Simulation summary

## hexagonal Cr2SbP2 in #194
vdW-DF2 results
remark: doubtful: it includes the strain energy of another functional's geometry
formation energy from the elements: 0.53 eV/atom

## tetragonal Ge in #139
DFT (r2SCAN) results
remark: doubtful
second-order elastic constant C44: 43.92 GPa
Poisson's ratio (Voigt–Reuss–Hill average): 0.233
empirically estimated Vickers hardness: 6.367 GPa
speed of sound (longitudinal, polycrystalline): 4.926 km/s
transverse sound velocity vt of the polycrystalline aggregate: 2.908 km/s
Debye temperature from elastic constants: 331.7 K
experiment: Ge (Fd-3m): Poisson's ratio 0.27 (298 K), microindentation hardness 800 kgf/mm² (single crystal), longitudinal speed of sound 5400 m/s (low frequency), transverse speed of sound 3.1 km/s (293 K); Ge (diamond type, Fd-3m): Debye temperature 360 K

## hexagonal Ti3Ir3GeSi2 in #174
DFT-PBE results
N(E) within ~0.2 eV of EF: 0.711 states/eV per atom

## hexagonal HfN in #194, uniaxially strained by +2.4% along [0001]
DFT-PBE results
volume: 11.8 Å³/atom
experiment: unstrained HfN (Fm-3m): volume 11.53 Å³/atom (diffraction)

## monoclinic TaVO5 in #6, 12 GPa
DFT (LDA) results
remark: doubtful
nearest-neighbor distance averaged over all atoms: 1.789 Å

## rhombohedral YAlO3 in #167, (0001)-plane biaxial strain: +2.25%
DFT (r2SCAN) results
lowest Γ-point phonon frequency excluding acoustic modes (imaginary reported as negative): 73.65 cm^-1

## orthorhombic SnPbO2 in #36, under biaxial strain of +4.5% in the (001) plane, other dimensions fixed
vdW-DF-C09 results
remark: doubtful
hole eff. mass (directional harmonic avg.): 1.858 m_e

## tetragonal Sr2PbNbO6 in #87
DFT-PBE results
calculated electronic band gap: 0.00 eV

## Fe5Si3 in P63/mcm, -3.6% biaxial strain in the (0001) plane
DFT-PBEsol results
volume: 10.5 Å³/atom
experiment: unstrained Fe5Si3 (P63/mcm): volume 11.58 Å³/atom (diffraction)

## ScGaAl2N4 in Cm, at 10 GPa
DFT-PBE results
volume: 11.3 Å³/atom

## rhombohedral LaAlO3 in #167
DFT-PBEsol results
lowest Γ-point phonon frequency excluding acoustic modes (imaginary reported as negative): 25.85 cm^-1
mean clamped-ion dielectric constant: 4.755
experiment: electronic permittivity 4.51 (perovskite, single crystal, FTIR reflectivity with factorized TO-LO fit)

## hexagonal BN, [1-100] axis strained by -2.4%, remaining dimensions unchanged
rev-vdW-DF2 results
calculated min. direct gap: 3.608 eV
experiment: BN (hexagonal (h-BN), P63/mmc): smallest direct gap 6.4 eV (film, 300 K, photocurrent spectroscopy)

## orthorhombic AsCl3 in #19
r²SCAN+D3(BJ) results
formation energy from the elements: -0.88 eV/atom

## monoclinic Zr2HfSnTe8 in #10
MACE-MPA-0 (machine-learned potential) results
formation energy from the elements: -0.69 eV/atom

## rhombohedral TiAl in #166
DFT (LDA) results
N(E) within ~0.2 eV of EF: 1.048 states/eV per atom
⟨vF⟩: 3.068 10⁵ m/s

## SbGa2P3 in Imm2, at 8 GPa
DFT-PBEsol results
N(E) within ~0.2 eV of EF: 0.375 states/eV per atom

## CdBe3SSe3 in R3m
PET-OMAD-S+D3(BJ) (machine-learned potential) results
bulk elastic modulus: 77 GPa

## InGa2Sb3 in I-4m2
DFT-PBE results
bulk elastic modulus: 42 GPa

## tetragonal InGaY2N4 in #111
DFT-PBEsol results
volume: 15.7 Å³/atom

## orthorhombic Li2BiSbS4 in #51
DFT (r2SCAN) results
volume: 20.7 Å³/atom

## cubic ReO3, uniaxially strained by +2% along [001]
DFT-PBEsol results
remark: doubtful
N(E) within ~0.2 eV of EF: 0.227 states/eV per atom

## NiCu3 in Pmm2
WC results
remark: doubtful
⟨vF⟩: 4.405 10⁵ m/s

## hexagonal ZrC in #194
DFT (r2SCAN) results
Fermi-level density of states: 0.152 states/eV per atom
⟨vF⟩: 6.720 10⁵ m/s
Hill shear modulus: 134.9 GPa
polycrystalline Young's modulus (Hill): 337.9 GPa
energy difference ΔE vs. the rock salt (B1) structure: 199.9 meV per atom
experiment: ZrC (Fm-3m): shear modulus 166 GPa (polycrystal, 298 K); ZrC (cubic, Fm-3m): Young's modulus 414 GPa

## orthorhombic Al3PAs2 in #44
DFT-PBE results
speed of sound (longitudinal, polycrystalline): 6.330 km/s
transverse sound velocity vt of the polycrystalline aggregate: 3.621 km/s
Debye temperature from elastic constants: 423.3 K